First-principles data

Q: What does PBEsol give for monoclinic ordered Si0.5Ge0.25Sn0.25 (#8)?
A: The volume is 19 Å³ per atom.

Task: estimate the HSE06 result for orthorhombic V2TiSiC4 (#25).
Answer: volume 11 Å³ per atom

Q: What does PBEsol give for Cs2MnF5 (P4/mmm)?
A: The volume is 21 Å³ per atom.

Q: What does r2SCAN give for Zr4PdLi (P4/mmm)?
A: The volume is 21 Å³ per atom.

Task: estimate the r2SCAN result for orthorhombic AlInBP3 (#31).
Answer: volume 19 Å³ per atom

Task: estimate the PET-OMat-S (machine-learned potential) result for orthorhombic NiPdSi2 (#25).
Answer: volume 13 Å³ per atom

Task: estimate the r2SCAN result for orthorhombic TiTaCN (#31).
Answer: volume 10 Å³ per atom

Task: estimate the PET-MAD-S 1.6 (machine-learned potential) result for tetragonal BiMgRb (#129).
Answer: volume 36 Å³ per atom

Task: estimate the PBEsol result for tetragonal V2ScYO8 (#119).
Answer: volume 12 Å³ per atom

Task: estimate the HSE06+D3(BJ) result for trigonal Ti3S2Se4 (#156) ((0001) biaxial strain, ε = +0.5%).
Answer: volume 20 Å³ per atom

Task: estimate the r2SCAN result for WPt5 (P-62m) (+1% uniaxial strain along [1-100]).
Answer: volume 15 Å³ per atom

Q: What does PBE0+SOC give for tetragonal CdPb6Se7 (#139)?
A: The volume is 29 Å³ per atom.

Task: estimate the r2SCAN result for BaSr3Zn2As2Sb2 (Pm).
Answer: volume 32 Å³ per atom

Task: estimate the LDA result for wurtzite CdSe (#186) ((10-10) biaxial strain, ε = +1%).
Answer: volume 28 Å³ per atom
Experiment gives unstrained CdSe (P63mc) a volume of 28.05 Å³/atom (diffraction).

Q: What does r2SCAN give for trigonal ScMgTlCl6 (#149)?
A: The volume is 29 Å³ per atom.

Q: What does SCAN+rVV10 give for trigonal PbCsO6I (#149)?
A: The volume is 19 Å³ per atom.

Task: estimate the r2SCAN result for tetragonal ordered Zn0.5Hg0.5Te (#115).
Answer: volume 32 Å³ per atom

Q: What does PBEsol give for Ti3MoGe2 (P2/m)?
A: The volume is 15 Å³ per atom.

Task: estimate the SevenNet-l3i5 (machine-learned potential) result for Ba3Sr2CaF6 (C2/m) (remark: doubtful: it relaxed to a cell whose proportions differ from the given one's by over 8%).
Answer: volume 29 Å³ per atom

Task: estimate the r2SCAN result for orthorhombic HgCd2SeTe2 (#44).
Answer: volume 33 Å³ per atom

Task: estimate the PBEsol result for monoclinic Ga2Ag2GeO6 (#12) (3 GPa).
Answer: volume 12 Å³ per atom

Task: estimate the PBEsol result for M-TaYO4.
Answer: volume 12 Å³ per atom
When TaYO4 (P2/c) is measured, the volume is 12.21 Å³/atom (diffraction).

Q: What does PBEsol give for Nb5Mo3 (P4/mmm)?
A: The volume is 17 Å³ per atom.

Q: What does r2SCAN give for orthorhombic W2TiC2 (#71)?
A: The volume is 12 Å³ per atom.

Task: estimate the r2SCAN result for rhombohedral ordered Ge0.4Si0.6 (#160).
Answer: volume 21 Å³ per atom

Task: estimate the AM05 result for monoclinic NbW (#11).
Answer: volume 16 Å³ per atom

Task: estimate the GAM result for orthorhombic ordered AlAs0.4Sb0.6 (#44).
Answer: volume 28 Å³ per atom

Q: What does rVV10 give for trigonal ordered TiS1.5Te0.5 (#156)?
A: The volume is 22 Å³ per atom.

Task: estimate the MACE-MPA-0 (machine-learned potential) result for Ti2PtNiGe2 (R3m).
Answer: volume 17 Å³ per atom

Task: estimate the PET-OMat-S (machine-learned potential) result for trigonal B3As2Sb (#156).
Answer: volume 15 Å³ per atom

Q: What does HSE06 give for orthorhombic NbC (#38)?
A: The volume is 11 Å³ per atom.
Experiment gives NbC (Fm-3m) a volume of 11.16 Å³/atom (diffraction).

Task: estimate the PET-OMat-S (machine-learned potential) result for hexagonal ZnHf2C (#194).
Answer: volume 17 Å³ per atom